We ran HSE06 hybrid DFT on Sn2GeSi9 [P1] and found that its theoretical widest gap near the Fermi level is 0.741 eV and its theoretical gap between filled and empty levels is 0.741 eV. When SrSe2 [C2/c] is calculated with optB88-vdW, the theoretical widest gap near the Fermi level is 0.649 eV and the theoretical gap between filled and empty levels is 0.649 eV. We ran DD-r2SCANH on ordered In0.4Ga0.2Al0.4N [I-4m2] and found that its theoretical widest gap near the Fermi level is 2.481 eV and its theoretical gap between filled and empty levels is 2.481 eV. When B7P2As3Sb2 [R3m] is calculated with HSE06 hybrid DFT, the theoretical widest gap near the Fermi level is 1.004 eV and the theoretical gap between filled and empty levels is 1.004 eV. We ran DFT-LDA on the neutral point defect V_Bi (site 2 of 3) in MgBi4O8 [P-1] (26-site supercell) (remark: doubtful) and found that its theoretical widest gap near the Fermi level is 0.882 eV. When the neutral point defect H_i in Sr2TeBr2 [R-3m] (35-site supercell) is calculated with r2SCAN+D3(BJ), the theoretical widest gap near the Fermi level is 1.392 eV and the theoretical gap between filled and empty levels is 1.359 eV. When the neutral point defect V_S in ordered Mg0.5Cd0.5S0.5Te0.5 [Pmm2] (32-site supercell) is calculated with HSE06 hybrid DFT, the theoretical widest gap near the Fermi level is 2.213 eV and the theoretical gap between filled and empty levels is 2.213 eV. We ran DD-RSH-CAM on the point defect Re_Si (site 3 of 3) in HP2-silicon disulfide (1 out of 12) and found that its theoretical widest gap near the Fermi level is 2.757 eV, its theoretical gap between filled and empty levels is 2.757 eV, its net spin moment of the cell is 1 μB and its largest spin moment on one atom is 0.609 μB. When Zn3Al2Sn3N8 [P-4] is calculated with DFT-LDA, the theoretical widest gap near the Fermi level is 0.660 eV and the theoretical gap between filled and empty levels is 0.660 eV. When Sc6Al2PO11 [P1] (distant pair) is calculated with DFT-LDA, the theoretical widest gap near the Fermi level is 1.749 eV and the theoretical gap between filled and empty levels is 1.749 eV. We ran HSE06 hybrid DFT on the point defect Ag_Ca (site 2 of 2) in two-layer pseudowollastonite (calcium metasilicate) (1 out of 6) and found that its theoretical widest gap near the Fermi level is 3.422 eV, its theoretical gap between filled and empty levels is 2.374 eV, its net spin moment of the cell is 1 μB and its largest spin moment on one atom is 0.570 μB. We ran DFT (PBEsol) on the neutral point defect Zr_Ti in ZrTi2O6 [C2] (36-site supercell) and found that its theoretical widest gap near the Fermi level is 3.895 eV and its theoretical gap between filled and empty levels is 3.895 eV. We ran r2SCAN meta-GGA on the neutral point defect V_S (site 1 of 2) in Zr3S4Se2 [P-3m1] (36-site supercell) (remark: doubtful: the moment doesn't fit the electron count, so bands are partly filled on this k-mesh) and found that its theoretical widest gap near the Fermi level is 0.263 eV and its theoretical gap between filled and empty levels is 0.000 eV. We ran HSE06 hybrid DFT on Al substituting for Ga in AuGaS2 [Cc] (1 in 8) and found that its theoretical widest gap near the Fermi level is 2.358 eV and its theoretical gap between filled and empty levels is 2.358 eV. When the point defect Fe_Al (site 1 of 2) in monocalcium aluminate [P2_1/m] (1 out of 8) is calculated with r2SCAN meta-GGA, the theoretical widest gap near the Fermi level is 1.847 eV and the theoretical gap between filled and empty levels is 1.847 eV. When the point defect Ge_Al in AgZn2AlO4 [I-42m] (1 out of 4) is calculated with HSE06 hybrid DFT, the theoretical widest gap near the Fermi level is 1.509 eV and the theoretical gap between filled and empty levels is 0.000 eV. When scandium(III) selenide [Fddd] is calculated with HSEsol, the theoretical widest gap near the Fermi level is 1.392 eV and the theoretical gap between filled and empty levels is 1.392 eV. In the lab, it shows a band gap of 2.13 eV. When S substituting for O (site 2 of 3) in Sr2ScNbO6 [P21/c] (1 in 24) is calculated with DFT (PBEsol) (remark: doubtful: the cell isn't fully relaxed), the theoretical widest gap near the Fermi level is 2.535 eV and the theoretical gap between filled and empty levels is 2.535 eV. We ran r2SCANh+SOC on a neutral Zn-on-Te antisite (site 3 of 3) in Cd3Zn2Te5 [I-4m2] (30-atom cell) and found that its theoretical widest gap near the Fermi level is 0.850 eV and its theoretical gap between filled and empty levels is 0.850 eV. Experimentally, Zn0.40Cd0.60Te (alloy, F-43m) has a band gap of 1.84 eV (film, 4.5 K, exciton photoluminescence plus binding energy). We ran r2SCAN meta-GGA on the point defect Hg_Zn in stannite CuZn2InS4 (1 out of 8) and found that its theoretical widest gap near the Fermi level is 0.995 eV and its theoretical gap between filled and empty levels is 0.995 eV. We ran MS0 on Ga7P4AsSb2 [Cm] and found that its theoretical widest gap near the Fermi level is 0.710 eV and its theoretical gap between filled and empty levels is 0.710 eV. When orthorhombic molybdenum(VI) oxide is calculated with DD-RSH-CAM, the theoretical widest gap near the Fermi level is 4.186 eV and the theoretical gap between filled and empty levels is 4.186 eV. In the lab, MoO3 (Pnma) shows a band gap of 2.9 eV (direct). When the point defect W_Y (site 2 of 2) in cubic yttria [Ia-3] (1 out of 16) is calculated with DFT (PBEsol), the theoretical widest gap near the Fermi level is 3.299 eV and the theoretical gap between filled and empty levels is 0.519 eV. In experiments on undoped Y2O3 (Ia-3), the band gap is 5.6 eV (approximate value). When Zn3S2Se [P6_3mc] is calculated with r2SCANh, the theoretical widest gap near the Fermi level is 2.830 eV and the theoretical gap between filled and empty levels is 2.830 eV. We ran DFT (PBEsol) on a vanadium atom occupying a cadmium lattice site in chalcopyrite cadmium silicon phosphide (1 out of 10) and found that its theoretical widest gap near the Fermi level is 0.495 eV and its theoretical gap between filled and empty levels is 0.000 eV. In experiments on undoped CdSiP2 (I-42d), the band gap is 2.2 eV. We ran HISS on the neutral point defect Vac_Ni in Ni2VPO7 [Cm] (33-site supercell) and found that its theoretical widest gap near the Fermi level is 2.478 eV, its theoretical gap between filled and empty levels is 2.478 eV, its net spin moment of the cell is 8 μB and its largest spin moment on one atom is 1.798 μB. When the point defect Te_S (site 1 of 2) in Cu2CdSiS3Se [Cm] (1 out of 12) is calculated with HSE06 hybrid DFT, the theoretical widest gap near the Fermi level is 1.777 eV and the theoretical gap between filled and empty levels is 1.777 eV. We ran vdW-DF-cx+U on tetragonal lanthanum vanadate [I4_1/amd] and found that its theoretical widest gap near the Fermi level is 3.405 eV and its theoretical gap between filled and empty levels is 3.405 eV. Experiment gives LaVO4 (monoclinic monazite, P21/c) a band gap of 3.5 eV (powder). We ran PBEsol+D3(BJ) on the neutral point defect Li_i in ordered In0.25Al0.75As [I2_12_12_1] (32-site supercell) and found that its theoretical widest gap near the Fermi level is 1.326 eV and its theoretical gap between filled and empty levels is 0.000 eV. When Br substituting for Se (next to 2 Cu and 3 Sc) in ScCuSe2 [P2/m] (12.5% Br) is calculated with HSE06 hybrid DFT, the theoretical widest gap near the Fermi level is 1.202 eV and the theoretical gap between filled and empty levels is 0.000 eV. We ran PBE0 on the neutral point defect Te_i in ordered GeS0.125Se0.75Te0.125 [P1] (32-site supercell) (remark: doubtful) and found that its theoretical widest gap near the Fermi level is 0.860 eV and its theoretical gap between filled and empty levels is 0.860 eV. When silver tricyanomethanide [Ima2] is calculated with HSE06+D3(BJ), the theoretical widest gap near the Fermi level is 4.699 eV and the theoretical gap between filled and empty levels is 4.699 eV.